Simulation summary

Task: estimate the PET-MAD-S 1.6 (machine-learned potential) result for Ag3SnP7 in P21/m (+1% biaxial strain parallel to (001)).
Answer: energy relative to the unstrained structure 1.803 meV atom⁻¹ and mean in-plane stress σ∥ (positive = tensile) 1.402 GPa

Q: What does PET-MAD-S 1.6 (machine-learned potential) give for Sc5Al3N8 in P-6m2 (P-6m2 order with 25% unlike pairs)?
A: The mean atomic volume is 12 Å³/atom.

Q: What does DFT-LDA give for rutile PtO2 in P42/mnm?
A: The computed electronic band gap is 0.0 eV.
When PtO2 (P-3m1) is measured, the band gap is 1.8 eV (nanostructure, quoted from Jin et al.).

Task: estimate the DFT (PBEsol) result for ordered Sr0.25Ca0.75Si2 in C222.
Answer: computed electronic band gap 0.0 eV